Simulation summary

Calculations on SbGaNP [No. 6] (+0.75% axial strain in the [001] direction) with DFT (PBEsol) yield an a of 5.959 Å, a b-axis lattice constant of 3.545 Å, a unit cell dimension c of 7.053 Å, a density of 5.283 g/cm³, an average nearest-neighbor distance of 2.123 Å and a shortest N–neighbor distance in the first coordination shell of 1.865 Å. With r2SCAN meta-GGA, we obtain for Sc2Mn2N3Cl3 [P-6m2] a magnetic moment of 0.70 μB per atom. With DFT (PBEsol), we obtain for cubic perovskite MoPbO3 [No. 221] (at 4 GPa) a DOS near EF (about ±0.2 eV) of 0.391 states/eV per atom. With DFT (PBEsol), we obtain for a sheet of Sn3S2Se4 (+1.6% in-plane biaxial strain) an average nearest-neighbor distance of 2.651 Å, a thickness between the outermost atoms of 3.196 Å, a shortest Se–neighbor distance in the first coordination shell of 2.697 Å and a longest Se bond length in the first coordination shell of 2.732 Å. With DFT (PBE), we obtain for AlGaInAs3 [No. 156] (lattice parameters set to InGaAlSb3 values) a K0 of 15 GPa. Measurements on unstrained Ta2O5 (Pmmm) find a volume of 12.73 Å³/atom (diffraction). With PET-MAD-S 1.6 (machine-learned potential), we obtain for Ta2O5 [No. 65] ((010) in-plane biaxial strain of -0.5%) a volume of 13.7 A^3/atom. Calculations on Ge5Si7 [Pmm2] with DFT (PBEsol) yield a heat of formation of 0.02 eV per atom. With PET-OMAD-S (machine-learned potential), we obtain for VZr2TaSi4 [Pmmm] a frequency of the lowest Γ-point optical mode (negative values denote imaginary frequencies) of -88.99 cm⁻¹. As measured, unstrained MgIn (P4/mmm) has a volume of 23.03 Å³/atom (diffraction). Calculations on MgIn [P4/mmm] (+1% biaxial strain in the (110) plane) with revTPSS yield a volume of 22.7 A^3/atom. Calculations on WMo3S8 [Imm2] with PBE+D3(BJ) yield an a of 3.150 Å, a b-axis lattice constant of 24.16 Å, a unit cell dimension c of 5.456 Å, a density of 5.826 g/cm³, an average nearest-neighbor distance of 2.401 Å and a shortest Mo–neighbor distance in the first coordination shell of 2.400 Å. In experiments on unstrained PbF2 (Fm-3m), the band gap is 5.84 eV (298 K, reflectance). Calculations on PbF2 [No. 19] (+2.25% [100]/[010] shear strain) with B3LYP yield a calculated smallest valence-to-conduction band gap at the same k-point of 6.013 eV. With DFT (PBE), we obtain for Ru2KS6 [No. 227] a heat of formation of -0.12 eV per atom. With DFT (PBEsol), we obtain for TiNbSn2O6 [No. 107] a DOS near EF (about ±0.2 eV) of 0.235 states/eV per atom. With r2SCAN meta-GGA, we obtain for ordered Mo0.5W0.5O3 [No. 99] (remark: doubtful) a hole conductivity effective mass (directional harmonic mean) of 1.599 mₑ. Calculations on Ru4YLaSb4 [No. 12] (+1.5% axial strain in the [001] direction) with DFT (PBE) yield a volume of 21.9 A^3/atom. With SCAN, we obtain for MoAgCsS4 [No. 216] an effective mass of electrons of 1.46 mₑ. Calculations on K4Ag2AsBi [Amm2] (+3% biaxial strain in the (001) plane, other dimensions held) with DFT (PBEsol) yield a calculated bandgap of 0.82 eV. Calculations on MoIrO5 [No. 38] with PET-OMat-S (machine-learned potential) yield a volume of 13.4 A^3/atom. Calculations on NaBiHf2O6 [Fm-3m] with r2SCAN+rVV10 yield a calculated smallest valence-to-conduction band gap at the same k-point of 1.419 eV. With RPBE, we obtain for ordered Mg0.5Zn0.5Se [No. 160] (remark: without LO-TO splitting) a highest optical phonon frequency at Γ of 286 cm⁻¹. Calculations on PbSnCl4 [R-3m] (-2.4% biaxial strain in the (11-20) plane) with DFT (PBE) yield an E_strained − E_unstrained of 5.223 meV per atom and an avg. in-plane stress (+ = tension) of -1.268 GPa. Experiment gives Ir3Nb (Pm-3m) a volume of 14.72 Å³/atom (diffraction). Calculations on Ir3Nb [No. 221] with optB88-vdW yield a volume of 15.3 A^3/atom. Calculations on C [No. 227] ((001) in-plane biaxial strain of +1%) with AIREBO (force field) yield an E_strained − E_unstrained of 4.117 meV per atom and an avg. in-plane stress (+ = tension) of 11.43 GPa. With DFT-LDA, we obtain for Al3PAs2 [No. 119] (lattice parameters set to Ga3PAs2 values) a K0 of 87 GPa. With MACE-MPA-0 (machine-learned potential), we obtain for PdCo [No. 123] (+2% biaxial strain in (001), no Poisson relaxation) an E_strained − E_unstrained of 11.80 meV per atom and an avg. in-plane stress (+ = tension) of 6.708 GPa. With DFT (PBEsol), we obtain for Mg3CTe [Pm-3m] (-1.2% biaxial strain in the (001) plane) an E_strained − E_unstrained of 2.459 meV per atom and an avg. in-plane stress (+ = tension) of -1.872 GPa. Calculations on InAu3 [No. 221] with DFT (PBEsol) (remark: without LO-TO splitting) yield a highest optical phonon frequency at Γ of 138 cm⁻¹. With DFT (PBEsol), we obtain for NiCoFeMn [No. 25] an a of 2.481 Å, a b-axis lattice constant of 3.470 Å, a unit cell dimension c of 4.946 Å, a density of 8.907 g/cm³ and an average nearest-neighbor distance of 2.452 Å. Calculations on SnSi4C5 [P3m1] with GW (G0W0 from PBE) yield a calculated bandgap of 1.30 eV. With DFT (PBE), we obtain for Al7As4Sb3 [No. 160] ((0001) in-plane biaxial strain of -0.5%) an a of 4.183 Å, a unit cell dimension c of 72.34 Å, a density of 3.881 g/cm³, an average nearest-neighbor distance of 2.532 Å, a shortest Al–neighbor distance in the first coordination shell of 2.485 Å and a longest Al bond length in the first coordination shell of 2.682 Å. Calculations on Cs2Rb2Se3S3 [No. 8] with PET-MAD-S 1.6 (machine-learned potential) (remark: without LO-TO splitting) yield a highest optical phonon frequency at Γ of 447 cm⁻¹. With DFT (PBEsol), we obtain for Nb2Ti2ZrHfN6 [No. 156] ((0001) in-plane biaxial strain of -1.2%) an a of 3.053 Å, a unit cell dimension c of 30.69 Å, a density of 8.520 g/cm³, an average nearest-neighbor distance of 2.157 Å, a shortest Ti–neighbor distance in the first coordination shell of 2.098 Å and a longest Ti bond length in the first coordination shell of 2.158 Å.